## MnPdTe$_2$ (space group P$\bar{3}$m1)
LAK results
electronic density of states near the Fermi level (within about 0.2 eV): 0.453 states/eV per atom
spin polarization around the Fermi energy: 21.57 %
largest on-site spin moment: 3.930 μ_B

## GaAl (space group R$\bar{3}$m), (0001) in-plane biaxial strain of -1%
PBEsol results
electronic density of states near the Fermi level (within about 0.2 eV): 0.395 states/eV per atom
mean carrier speed at the Fermi energy: 13.98 10⁵ m/s

## stannite copper manganese tin sulfide (space group I$\bar{4}$2m)
LDA results
electronic density of states near the Fermi level (within about 0.2 eV): 0.294 states/eV per atom
spin polarization around the Fermi energy: 20.62 %
largest on-site spin moment: 3.724 μ_B
experiment: ordered moment 4.28 μB (for Mn, at 2 K, by neutron diffraction, on a single crystal)

## KFe$_2$BiAs (space group I4mm), (100) in-plane biaxial strain of +1.5%
r2SCAN results
electronic density of states near the Fermi level (within about 0.2 eV): 0.451 states/eV per atom
spin polarization around the Fermi energy: -0.29 %
largest on-site spin moment: 2.351 μ_B

## SrTl (space group Pm-3m)
PBEsol results
electronic density of states near the Fermi level (within about 0.2 eV): 0.567 states/eV per atom
mean carrier speed at the Fermi energy: 7.774 10⁵ m/s

## HfSnS$_2$Se$_2$, 2D sheet, -1.5% in-plane biaxial strain
PBEsol results
electronic density of states near the Fermi level (within about 0.2 eV): 0.180 states/eV per atom

## CSi3 (space group P-3m1)
PBE results
electronic density of states near the Fermi level (within about 0.2 eV): 0.178 states/eV per atom

## AgCuIn (space group Imma), lattice fixed to that of AgCuHg
PBE results
electronic density of states near the Fermi level (within about 0.2 eV): 0.307 states/eV per atom

## hcp zinc metal
PBEsol results
electronic density of states near the Fermi level (within about 0.2 eV): 0.190 states/eV per atom

## GeBiGaS4 (space group I-4m2), at 1.5 GPa
LAK results
electronic density of states near the Fermi level (within about 0.2 eV): 0.063 states/eV per atom

## BaVS$_3$ (barium vanadium trisulfide) (space group P6$_3$/mmc), lattice fixed to that of BaHfS$_3$
PBE results
electronic density of states near the Fermi level (within about 0.2 eV): 0.460 states/eV per atom
spin polarization around the Fermi energy: 87.30 %
largest on-site spin moment: 1.047 μ_B

## LiBSeTe (space group Pmm2), on the lattice of LiBSTe
LAK results
electronic density of states near the Fermi level (within about 0.2 eV): 0.151 states/eV per atom
mean carrier speed at the Fermi energy: 10.26 10⁵ m/s

## PbBi (space group P4/mmm), (110) in-plane biaxial strain of -2%
PBE results
electronic density of states near the Fermi level (within about 0.2 eV): 0.529 states/eV per atom
mean carrier speed at the Fermi energy: 10.67 10⁵ m/s
mean in-plane stress σ$_∥$ (positive = tensile): -0.445 GPa

## CuIn$_2$Sn$_2$ (space group C2/c), ε$_{biax}$ = +1% in the (100) plane, all other strains zero
PBEsol results
electronic density of states near the Fermi level (within about 0.2 eV): 0.418 states/eV per atom
mean in-plane stress σ$_∥$ (positive = tensile): 1.246 GPa

## NbCo$_2$Ga (space group P4/mmm)
RPBE results
electronic density of states near the Fermi level (within about 0.2 eV): 0.740 states/eV per atom
mean carrier speed at the Fermi energy: 3.791 10⁵ m/s

## GeSi$_4$C$_4$Sn (space group P3m1), (11$\bar{2}$0) in-plane biaxial strain of -0.8%
GFN1-xTB (tight binding) results
electronic density of states near the Fermi level (within about 0.2 eV): 0.103 states/eV per atom
total energy per atom referenced to zero strain: 1.761 meV per atom
mean in-plane stress σ$_∥$ (positive = tensile): -2.716 GPa

## Hf$_3$Nb$_2$N$_5$ (space group R$\bar{3}$m), ε = +1% along [1$\bar{1}$00], all other strain components zero
PBEsol results
electronic density of states near the Fermi level (within about 0.2 eV): 0.355 states/eV per atom
total energy per atom referenced to zero strain: 1.715 meV per atom
stress along the uniaxial loading direction (positive for tension): 5.006 GPa

## MgSnSe$_2$ (space group P4/mmm)
r2SCAN+rVV10 results
electronic density of states near the Fermi level (within about 0.2 eV): 0.048 states/eV per atom
modulus of rigidity (Hill average): 35.01 GPa
isotropic Young's modulus in the Voigt–Reuss–Hill (VRH) scheme: 88.10 GPa
elastic stiffness coefficient c$_{11}$: 106.4 GPa
elastic stiffness coefficient c$_{12}$: 57.47 GPa
elastic stiffness coefficient c$_{13}$: 19.84 GPa

## CsHg4As3 (space group P4/mmm), on the lattice of CsCd4As3
PBEsol results
electronic density of states near the Fermi level (within about 0.2 eV): 0.177 states/eV per atom

## HfNbSeSTe$_2$, 2D sheet, uniaxially strained in-plane by +1.2%, normal to a shortest lattice vector
LDA results
remark: doubtful
electronic density of states near the Fermi level (within about 0.2 eV): 0.636 states/eV per atom

## L12 AuCu$_3$ (space group Pm$\bar{3}$m), shear strain of +2.25% between the [110] and [001] directions
PBE results
electronic density of states near the Fermi level (within about 0.2 eV): 0.281 states/eV per atom
mean carrier speed at the Fermi energy: 8.429 10⁵ m/s
total energy per atom referenced to zero strain: 1.547 meV per atom
shear stress: 1.728 GPa

## CuS (cupric sulfide), 2D sheet, lattice fixed to that of FeS
LDA results
electronic density of states near the Fermi level (within about 0.2 eV): 0.926 states/eV per atom

## CoFe (space group Pm-3m)
r2SCAN results
remark: doubtful
electronic density of states near the Fermi level (within about 0.2 eV): 3.169 states/eV per atom
mean carrier speed at the Fermi energy: 1.682 10⁵ m/s

## Ta$_2$Nb$_2$VN$_5$ (space group C2/m)
r2SCAN results
electronic density of states near the Fermi level (within about 0.2 eV): 0.443 states/eV per atom

## Hg$_2$PI (space group R3m)
PBE+D3(BJ) results
remark: doubtful
electronic density of states near the Fermi level (within about 0.2 eV): 0.059 states/eV per atom

## HgSnSTe (space group P4/mmm), at 4 GPa
SCAN results
electronic density of states near the Fermi level (within about 0.2 eV): 0.234 states/eV per atom
mean carrier speed at the Fermi energy: 8.397 10⁵ m/s

## HfTi$_5$C$_2$N$_2$ (space group C2)
revTPSS results
electronic density of states near the Fermi level (within about 0.2 eV): 0.751 states/eV per atom

## V$_3$Pt (space group Pm$\bar{3}$n), lattice fixed to that of V$_3$Co
PBE results
electronic density of states near the Fermi level (within about 0.2 eV): 1.240 states/eV per atom

## ZrMoN$_2$ (space group P$\bar{6}$m2)
PBE results
electronic density of states near the Fermi level (within about 0.2 eV): 0.506 states/eV per atom
mean carrier speed at the Fermi energy: 2.570 10⁵ m/s

## Au$_2$Cu$_2$SnSb (space group I4mm)
PBE results
electronic density of states near the Fermi level (within about 0.2 eV): 0.311 states/eV per atom

## IrNiCu$_2$Al$_4$ (space group Pmmm)
r2SCAN results
electronic density of states near the Fermi level (within about 0.2 eV): 0.323 states/eV per atom

## Cu$_2$PbSnTe$_4$ (space group I$\bar{4}$), (100) in-plane biaxial strain of +2.4%
PBE+D3 results
electronic density of states near the Fermi level (within about 0.2 eV): 0.549 states/eV per atom
total energy per atom referenced to zero strain: 1.500 meV per atom
mean in-plane stress σ$_∥$ (positive = tensile): 0.488 GPa